Computed values

HfTi2C3 (I4/mmm); DFT-PBE; density: 7.760 g/cm³; mean distance to the nearest neighbour: 2.155 Å; lattice constant a: 3.158 Å; lattice constant c: 13.31 Å; mean distance from the Ti site to its 6 nearest neighbours: 2.219 Å
Hf1 O8 Ta1 Ti2 (Pmmm, no. 47); DFT (r2SCAN); spin polarisation near the Fermi level: 52.77 %; largest spin moment on one atom: 0.482 μB
Mo2 S6 W1 (Cm, no. 8), +0.75% uniaxial strain along [010]; PBE+D3(BJ); lattice constant a: 12.12 Å; lattice constant b: 3.178 Å; lattice constant c: 9.434 Å; density: 6.054 g/cm³; mean distance to the nearest neighbour: 2.399 Å; shortest distance from Mo to its first shell of neighbours: 2.395 Å
Al1 N2 Nb1 (P-3m1, no. 164), +2.4% biaxial strain in the (0001) plane; DFT (LDA); volume: 9.8 Å³ per atom
WIrO4 (Pmmm), +1% uniaxial strain along [100]; DFT-PBE; volume: 11.4 Å³ per atom
In8 S1 Se7 (Cm, no. 8); PBE+D3(BJ); mean electron mass: 0.07 electron masses
Ge1 Hg1 O3 (R32, no. 155); SevenNet-l3i5 (machine-learned potential); energy of formation: -0.91 eV per atom
Bi1 Hf2 K1 O6 (C2/m, no. 12); r2SCAN+D3(BJ); volume: 17.9 Å³ per atom
Br6 Mg2 Sn1, free-standing 2D crystal, +0.8% biaxial strain in its plane; HSE03; ionization potential: 6.72 eV
Co6 Ir1 (P-3m1, no. 164); DFT (LDA); density of states within about 0.4 eV of the Fermi level: 1.206 states/eV per atom; spin polarisation near the Fermi level: -15.03 %; largest spin moment on one atom: 1.546 μB
Eu1 Ge4 In2 Ir4 (I-42m, no. 121); PBE+U; net moment: 0.00 μB per atom
Cu2 In2 S1 Se3 (C2, no. 5); SevenNet-l3i5+D3(BJ) (machine-learned potential); volume: 23.5 Å³ per atom
Ba1 C1 Co2 O1 (Fmmm, no. 69); DFT-PBE; energy of formation: -0.48 eV per atom
YAP (YAlO3), -1% uniaxial strain along [001]; DFT-PBEsol (remark: doubtful); mean electron mass: 1.73 electron masses
W (Im-3m); GFN1-xTB (tight binding); bulk modulus: 285 GPa [experiment: bulk modulus 324 GPa]
Ge5 Si3 Sn2 (I-4m2, no. 119), -2.4% biaxial strain in the (001) plane; MACE-MPA-0 (machine-learned potential); energy relative to the unstrained cell: 7.115 meV/atom; mean in-plane stress, positive in tension: -1.967 GPa
Ga1 Sb1 (Pa-3, no. 205), at 2 GPa; DFT-PBEsol; volume: 25.1 Å³ per atom
CaCdC2O6 (R-3); DFT (LDA); volume: 11.5 Å³ per atom
O8 Ti3 V1 (Cm, no. 8), +0.5% biaxial strain in the (001) plane; DFT-PBE; volume: 11.6 Å³ per atom
Al1 As3 Sc2 (P-6m2, no. 187); DFT-PBEsol; volume: 19.8 Å³ per atom
beta-AgBiSe2, -0.8% biaxial strain in the (10-10) plane; PET-OMat-S (machine-learned potential); volume: 25.0 Å³ per atom [experiment: unstrained AgBiSe2 (R-3m): volume 24.77 Å³/atom (diffraction)]
cubic PbTiO3 (Pm-3m, no. 221); SCAN; volume: 12.2 Å³ per atom [experiment: PbTiO3 (P4mm): volume 12.67 Å³/atom (158 K, diffraction)]
SbVTe4 (P-6m2); PBE+D3(BJ); density: 7.075 g/cm³; mean distance to the nearest neighbour: 2.869 Å; lattice constant a: 3.624 Å; lattice constant c: 14.10 Å; mean distance from the Te site to its 3 nearest neighbours: 2.869 Å
Cd2 Mg1 S4 Zn1 (P3m1, no. 156), +1.5% biaxial strain in the (0001) plane, other dimensions held; DFT-PBEsol; lowest optical phonon at the zone centre (negative if imaginary): 36.37 cm⁻¹; mean electronic relative permittivity: 5.616; long-wavelength refractive index (mean over directions): 2.370
Hf1 O6 Sn1 Sr2 (I4/m, no. 87); TPSS; energy of formation: -2.92 eV per atom
Ga1 N4 Y3 (P3m1, no. 156), at 4 GPa; DFT-PBE; lattice constant a: 3.782 Å; lattice constant c: 10.30 Å; density: 5.108 g/cm³; mean distance to the nearest neighbour: 2.153 Å; shortest distance from Ga to its first shell of neighbours: 1.951 Å; longest distance from Ga to its first shell of neighbours: 1.951 Å
MnRu2CoGe2 (P3m1); DFT-PBEsol; theoretical band gap: 0.00 eV
Ba2 Nb1 O6 Sc1 (Pmm2, no. 25), -1.2% biaxial strain in the (010) plane; DFT-PBEsol (remark: doubtful); shortest distance from O to its first shell of neighbours: 1.896 Å
Al3 As1 P1 Sb1 (P3m1, no. 156); PET-OMAD-S (machine-learned potential); volume: 23.9 Å³ per atom
Mo1 S1 Se1 (P63mc, no. 186); PBE+D3(BJ); lowest optical phonon at the zone centre (negative if imaginary): 33.45 cm⁻¹
L10 FeNi; DFT-PBEsol; lattice constant a: 2.467 Å; lattice constant c: 3.534 Å; density: 8.842 g/cm³; mean distance to the nearest neighbour: 2.467 Å; shortest distance from Fe to its first shell of neighbours: 2.467 Å; longest distance from Fe to its first shell of neighbours: 2.483 Å [experiment: a = 2.533, c = 3.582 Å (tetrataenite, tetraauricupride type, primitive tetragonal cell, Z=1); FeNi (tetrataenite, P4/mmm): density 8.28 g/cm³]
Hg2SSe (P3m1); DFT-PBEsol; lattice constant a: 4.254 Å; lattice constant c: 6.963 Å; density: 7.794 g/cm³; mean distance to the nearest neighbour: 2.580 Å; shortest distance from S to its first shell of neighbours: 2.553 Å; longest distance from S to its first shell of neighbours: 2.575 Å